Simulation summary

We ran SCAN+rVV10 on AsB4P2Sb in Amm2 (at a pressure of 5 GPa) and found that its volume is 13.1 Å³/atom.

When Ca2CdH6 in Fm-3m is calculated with TM, the volume is 10.9 Å³/atom.

When Y2VPt3 in R-3m is calculated with PET-OMat-S (machine-learned potential), the volume is 18.6 Å³/atom.

When Ag2Cu2P4Sr3 in P-3m1 is calculated with hybrid DFT (HSE06), the volume is 21.7 Å³/atom.

We ran optPBE-vdW on Ru3Ta in Pm-3m and found that its volume is 14.9 Å³/atom.

When SrMg2H6 in P4/mmm (at 16 GPa) is calculated with DFT (PBEsol), the volume is 9.8 Å³/atom.

When BiCl6CsCu2 in R-3 (at a pressure of 1.5 GPa) is calculated with DFT-LDA, the volume is 28.9 Å³/atom.

We ran PET-OMAD-S (machine-learned potential) on ordered Sn0.2Ge0.1Si0.7 in R3m and found that its volume is 22.9 Å³/atom.

When Ba3MgO4 in Pm-3m is calculated with MACE-MPA-0 (machine-learned potential), the volume is 19.7 Å³/atom.

We ran hybrid DFT (HSE06) on Mg2Sn2P3Sb in C2 and found that its volume is 27.0 Å³/atom.

When Cu3AsS4 in P-43m (at 0.5 GPa) is calculated with DFT-LDA, the volume is 17.6 Å³/atom. In experiments on Cu3AsS4 (Pmn21) at ambient pressure, the volume is 18.46 Å³/atom (diffraction).

When Au2Nb3 in I4/mmm ((001) biaxial strain, ε = -1.2%) is calculated with DFT-LDA, the volume is 16.9 Å³/atom. As measured, unstrained Au2Nb3 (I4/mmm) has a volume of 17.34 Å³/atom (diffraction).

We ran DFT (r2SCAN) on Hf3Pt8Ta in Immm and found that its volume is 16.9 Å³/atom.

We ran DFT (r2SCAN) on Ba2O3Sr in P-3m1 and found that its volume is 19.9 Å³/atom.

When Ca5Se4Te in I4/m (-2% biaxial strain in the (001) plane) is calculated with PET-OMAD-S+D3(BJ) (machine-learned potential), the volume is 24.3 Å³/atom.

We ran SevenNet-0 (machine-learned potential) on α′-digallium trisulfide in Cc ((001) biaxial strain, ε = -1.2%) and found that its volume is 22.1 Å³/atom. Measurements on unstrained Ga2S3 (Cc) find a volume of 21.34 Å³/atom (294 K, diffraction).

When FeGe2IrSr in I-4m2 is calculated with DFT (r2SCAN), the volume is 18.9 Å³/atom.

We ran r2SCAN+D3(BJ)-ATM on CuGa2Ta in P4/mmm and found that its volume is 14.4 Å³/atom.

We ran BEEF-vdW on CrB-type nickel monoboride and found that its volume is 8.1 Å³/atom. In the lab, it shows a volume of 8.02 Å³/atom (diffraction).

When AgBiS4Sn in Imma is calculated with PET-OMAD-S (machine-learned potential), the volume is 23.8 Å³/atom.

We ran TM on Mg3MoP4 in Pmn21 (uniaxially strained by +1% along [100]) and found that its volume is 23.3 Å³/atom.

When PtTa in P4/nmm is calculated with DFT (r2SCAN), the volume is 16.7 Å³/atom.

We ran hybrid DFT (HSE06) on Co2NiRu2 in P2/m (remark: doubtful) and found that its volume is 12.8 Å³/atom.

When AuCd3Pt2 in P4/mmm is calculated with hybrid DFT (HSE06), the volume is 17.7 Å³/atom.

We ran optB88-vdW on stannite Ag2CdSe4Sn ((110) biaxial strain, ε = +4.5%) and found that its volume is 30.7 Å³/atom.

We ran PET-OMat-S (machine-learned potential) on Al4P3Sb in Pmm2 and found that its volume is 22.9 Å³/atom.

When CHf2O in I41/amd is calculated with TM, the volume is 12.0 Å³/atom.

When AgInLaSr in P4mm is calculated with PET-MAD-S 1.6 (machine-learned potential), the volume is 30.4 Å³/atom.

When PS3Sn in R-3 (uniaxially strained by -3% along [11-20]) is calculated with DFT-LDA (remark: doubtful: the cells may differ in a second way, such as a distortion that only some of them made, so their differences needn't come from the stated change), the volume is 22.5 Å³/atom. Measurements on unstrained PS3Sn (P21/c) find a volume of 22.66 Å³/atom (diffraction).

We ran DFT (r2SCAN) on InAl2P3 in P3m1 (+1% biaxial strain in the (0001) plane) and found that its volume is 22.5 Å³/atom.

We ran optPBE-vdW on Al2GeTe in I-42d and found that its volume is 27.7 Å³/atom.

When MgCd2HgTe4 in Pm (at 2 GPa) is calculated with hybrid DFT (HSE06), the volume is 33.4 Å³/atom.